{"compound": "cubic Ca7Ge", "space_group": "Fm-3m", "method": "PBE", "ρ_calc [g/cm3]": 2.01, "decomposition energy ΔEd (compound minus competing phases) [meV/atom]": 222, "energy of cohesion [eV atom⁻¹]": 2.15, "density of states at the Fermi energy [per eV per atom]": 1.17}
{"compound": "monoclinic lithium metaborate", "space_group": "P21", "observed": "LiBO2 (P21/c): optical gap 7.56 eV (vacuum-UV transmission cutoff)", "method": "HSE06", "calculated smallest direct gap [eV]": 7.52}
{"compound": "Fe3Se4Br", "space_group": "Pmn21", "method": "r2SCAN+rVV10", "largest atomic magnetic moment [Bohr magnetons]": 3.49, "net magnetization [T]": 0.00, "energetic preference for ferromagnetism over the lowest-lying alternative ordering [meV per magnetic atom]": -459}
{"compound": "cubic Zr3SnH", "space_group": "Pm-3m", "method": "r2SCAN", "cell volume per atom [Å3/atom]": 18.0}
{"compound": "cubic HfRh3B(110) surface", "space_group": "Pm-3m", "method": "r2SCAN", "surface energy σ [J/m2]": 2.51}
{"compound": "Rb2AuSn", "space_group": "I-42m", "method": "r2SCAN", "net magnetic moment μ [μB/atom]": 0.00}
{"compound": "beta-GaO(OH)", "space_group": "Pmn21", "observed": "GaO(OH) (Pnma): formation enthalpy -705.1 kJ/mol (powder, from solubility measurements and heat-capacity entropy)", "method": "r2SCAN", "ΔEf [eV atom⁻¹]": -1.70}
{"compound": "triclinic CsInSn2Se6", "space_group": "P1", "method": "r2SCAN+rVV10", "cell volume per atom [Å3/atom]": 31.9}
{"compound": "orthorhombic trimanganese bis(orthophosphate)", "space_group": "Cmce", "method": "r2SCAN+U", "net magnetic moment μ [μB/atom]": 0.00}
{"compound": "tetragonal Na5CoO2S", "space_group": "P4/mmm", "method": "r2SCAN", "net magnetic moment μ [μB/atom]": 0.00}
{"compound": "tetragonal HfCuSiAs", "space_group": "P4/nmm", "method": "r2SCAN", "bulk elastic modulus [GPa]": 136}
{"compound": "monoclinic FeSbTe", "space_group": "P21/c", "method": "HSE06", "calculated band gap Eg [eV]": 1.19}